| Formula | Symmetry | System | Functional | Remark | Result | expt. |
|---|---|---|---|---|---|---|
| Al2AsSb | P-4m2 | -1% uniaxial deformation along [100] | DFT-r2SCAN | - | hole mass (harmonic mean over directions) 0.221 m_e; energy relative to the unstrained cell 0.817 meV/atom; uniaxial stress, positive in tension -1.007 GPa | - |
| MgAg6Cl8 | Fm-3m | ε_biax = +1.6% in the (110) plane | DFT-PBEsol | - | energy relative to the unstrained cell 1.255 meV/atom; mean in-plane stress, positive in tension 0.605 GPa | - |
| NbW2CN2 | P3m1 | under an applied pressure of 4 GPa | BLYP | - | calculated band gap 0.00 eV | - |
| MgZnSe2 | P6_3mc | under an applied pressure of 8 GPa | DFT (LDA) | - | volume 21.1 Å³/atom | - |
| SiGe | F-43m | in the unit cell of SiSn | MACE-MPA-0 (machine-learned potential) | - | shear modulus (Hill average) 24.78 GPa; Young's modulus (Hill average) 55.85 GPa; elastic constant C11 52.25 GPa; elastic constant C12 11.28 GPa; elastic constant C44 28.14 GPa; Poisson's ratio (Hill average) 0.127 | - |
| CsRbSnF6 | P3m1 | ε_biax = +1% in the (10-10) plane | GLLB-SC | - | hole mass (harmonic mean over directions) 2.194 m_e | - |
| Sr2HfMnO6 | P4/mmm | -1% uniaxial deformation along [001] | DFT-PBEsol | not the ground state; doubtful | density of states within about 0.2 eV of the Fermi level 0.209 states/eV per atom; spin polarisation near the Fermi level 84.27 % | - |
| WPI | P-6m2 | - | DFT-PBE | - | density of states within about 0.2 eV of the Fermi level 0.653 states/eV per atom | - |
| wurtzite magnesium telluride | - | - | DFT-PBEsol | doubtful | volume 33.4 Å³/atom | volume = 32.42 Å³/atom (diffraction) |
| indium trichloride | - | two-dimensional crystal | DFT-PBEsol | - | formation energy -1.19 eV/atom | - |
| CaSnO2 | P4mm | - | r2SCAN+rVV10 | - | volume 17.2 Å³/atom | - |
| Al6P2As3Sb | Cm | - | DFT-PBE | doubtful: it includes the strain energy of another functional's geometry | formation energy -0.45 eV/atom | - |
| CoPd | P-6m2 | on the lattice of CoCu | DFT-PBE | - | mean distance to the nearest neighbour 2.495 Å; mean distance from the Pd site to its 12 nearest neighbours 2.531 Å | - |
| delafossite AgInO2 | R-3m | - | DFT-PBE | - | elastic constant C33 277.8 GPa; elastic constant C44 12.06 GPa | - |
| PbPdHfO4 | I4mm | - | rVV10 | - | formation energy -1.69 eV/atom | - |
| SnSiC2 | P-6m2 | - | rev-vdW-DF2 | - | volume 17.0 Å³/atom | - |
| TiSnS4 | Cmmm | - | DFT-PBE | - | volume 22.3 Å³/atom | - |
| vanadous chloride | C2/m | ε_biax = +1.5% in the (001) plane | PBE+D3(BJ) | - | largest spin moment on one atom 2.396 μB; energy relative to the unstrained cell 1.488 meV/atom; mean in-plane stress, positive in tension 1.137 GPa | - |
| Mg2CdBiCl3 | P4/mmm | - | DFT-PBE | - | elastic constant C44 17.44 GPa | - |
| Y3TlZnP4 | P-43m | +0.8% biaxial strain in the (001) plane | WC | - | energy relative to the unstrained cell 0.728 meV/atom; mean in-plane stress, positive in tension 0.494 GPa | - |
| PbIn2ZrO6 | R32 | - | DFT-PBE | - | volume 14.1 Å³/atom | - |
| alpha-Ta5Si3 | I4/mcm | +0.5% biaxial strain in the (110) plane | DFT-r2SCAN | - | density of states within about 0.4 eV of the Fermi level 0.343 states/eV per atom; energy relative to the unstrained cell 1.064 meV/atom; mean in-plane stress, positive in tension 2.172 GPa | - |
| Fe2Pd3Ag3 | P4mm | - | EAM (force field) | - | elastic constant C44 69.18 GPa | - |
| K2CoI4 | P2_1/m | biaxially strained by +1.6% in the (001) plane, cell otherwise fixed | DFT-PBEsol | - | calculated band gap 0.57 eV | - |